Computed values

C15 TaV2 (uniaxial strain ∥ [110]: -2%) was studied in r2SCAN (remark: without LO-TO splitting), where its highest Γ-point phonon frequency equals 361 cm-1.
Within r2SCAN, Ti2Sn in No. 194 is found to have a formation enthalpy of -0.38 eV/atom.
Within MS-PBEl, WRuN2 in No. 156 is found to have a mean density of states in a window of roughly ±0.2 eV centred on E_F of 0.573 states/eV per atom, a mean Fermi velocity ⟨v_F⟩ of 3.721 10⁵ m/s, an unscreened plasma energy averaged over polarisation directions of 4.706 eV, an ω_p (basal plane) of 4.530 eV, a c-axis Drude plasma frequency of 5.040 eV and a ρ × λ (directional average) of 9.809 10⁻¹⁶ Ω m².
MgHgS2 in P-4m2 (at 1 GPa) was studied in LDA, where its calculated minimum direct band gap equals 1.139 eV.
Within r2SCAN+rVV10, SnAuAgIn in No. 119 (remark: doubtful) is found to have a mean Fermi velocity ⟨v_F⟩ of 10.15 10⁵ m/s.
Within r2SCAN, ordered In0.5Ga0.5As0.25P0.5Sb0.25 in No. 3 (+1% (100) biaxial strain) is found to have an E_strain of 1.560 meV/atom and an avg. in-plane stress (+ = tension) of 0.963 GPa.
BaSr3Cu4Sb4 in C2/m was studied in HISS, where its mixing energy relative to BaCuSb and SrCuSb in the P63/mmc structure equals 4.466 meV/atom.
Within vdW-DF-cx+SOC, MnNi7 in No. 225 is found to have a mean density of states in a window of roughly ±0.2 eV centred on E_F of 1.239 states/eV per atom, a maximum local spin moment of 3.216 μ_B and a maximum absolute site-resolved orbital moment m_orb of 0.065 μ_B.
Within r2SCAN, Sc2Al3Ge in No. 166 is found to have a cell volume per atom of 17.6 Å³ per atom.
Within HSE06, Sr6GeO8 in No. 225 is found to have a cell volume per atom of 16.8 Å³ per atom.
MgLiVO4 in No. 63 (under 5 GPa pressure) was studied in M08-HX, where its calculated band-gap energy equals 8.68 eV. As measured, MgLiVO4 (Cmcm) at ambient pressure has a band gap of 3.43 eV (powder, UV-Vis diffuse reflectance).
iron diboride in No. 59 was studied in PBEsol, where its mean density of states in a window of roughly ±0.4 eV centred on E_F equals 0.363 states/eV per atom.
ordered Ba0.75Ca0.25PAs in No. 8 was studied in r2SCAN (remark: doubtful: it relaxed to a cell whose proportions differ from the given one's by over 8%), where its cell volume per atom equals 26.5 Å³ per atom.
Zr2TiPt3GeSi2 in No. 44 (under +1.5% shear between [010] and [001]) was studied in r2SCAN, where its E_strain equals 1.077 meV/atom and its stress in shear equals 1.245 GPa.
Within r2SCAN, Ag2CdSiSe4 in No. 31 is found to have an electron effective mass of 0.13 m_0.
Within PBEsol, TlCdRhCl6 in No. 149 is found to have a G_Hill of 7.99 GPa, a Hill Young's modulus E_H of 21.39 GPa, a c11 of 43.21 GPa, a c12 of 24.85 GPa and a c13 of 15.15 GPa.
Within PBEsol, ZrRhPtIn in No. 119 is found to have a ρ_0 × λ (∥ c) of 32.96 10⁻¹⁶ Ω m², a ν_VRH of 0.349, a longitudinal acoustic velocity (polycrystalline average) of 4.674 km s⁻¹, an isotropic aggregate V_S of 2.253 km s⁻¹ and a θ_D from the mean sound velocity of 293.6 K.
Sn3S2BrCl in Cm was studied in PBEsol (remark: doubtful), where its cell length c equals 7.790 Å and its lattice parameter β (conventional cell) equals 101.0 degrees.
Within PBEsol, ordered MgCd1.5Zn0.5Sc in No. 115 is found to have a formation enthalpy of -0.28 eV/atom.
V6CuNi in No. 200 was studied in PET-OMat-S (machine-learned potential), where its lowest Γ-point phonon frequency excluding acoustic modes (imaginary reported as negative) equals 152.2 cm-1.
RbLiZnF6 in No. 149 (uniaxial strain ∥ [0001]: -0.75%) was studied in HSE06 (remark: without LO-TO splitting), where its highest Γ-point phonon frequency equals 472 cm-1.
Within r2SCAN+D4, RbO2Cl in No. 63 (+0.5% (001) biaxial strain) is found to have a cell volume per atom of 19.8 Å³ per atom.
Within vdW-DF-C09, Al6MoWCo4 in I4/mmm is found to have a net magnetization of 0.01 μB per atom.
ScNiAs in No. 216 (lattice parameters set to ScPdAs values) was studied in SCAN, where its maximum local spin moment equals 0.000 μ_B.
Ca3Mg2Cu2As4 in P-3m1 was studied in PET-OMat-S+D3(BJ) (machine-learned potential), where its lowest Γ-point phonon frequency excluding acoustic modes (imaginary reported as negative) equals 65.10 cm-1.
Within PBEsol, KCu2BiCl6 in R-3 is found to have a formation enthalpy of -0.99 eV/atom.
Within LAK, WCu4 in I4/mmm (remark: doubtful: it includes the strain energy of another functional's geometry) is found to have a formation enthalpy of 0.22 eV/atom.
BaAl2Ge2 in No. 139 was studied in r2SCAN (remark: doubtful: it relaxed to a cell whose proportions differ from the given one's by over 8%), where its mean density of states in a window of roughly ±0.2 eV centred on E_F equals 0.184 states/eV per atom.
Within HSE06, Sr2HfO4 in No. 55 (-3% (001) biaxial strain) is found to have a lowest Γ-point phonon frequency excluding acoustic modes (imaginary reported as negative) of 62.15 cm-1.
ZrNiSi4 in No. 166 was studied in HSE06, where its mean density of states in a window of roughly ±0.2 eV centred on E_F equals 0.198 states/eV per atom.
B2NP in No. 115 (-2% (001) biaxial strain) was studied in WC, where its E_strain equals 11.22 meV/atom and its avg. in-plane stress (+ = tension) equals -10.74 GPa.
Within PET-MAD-S 1.6 (machine-learned potential), SrAgSCl in No. 129 (uniaxial strain ∥ [001]: +2.4%) is found to have a cell volume per atom of 23.4 Å³ per atom.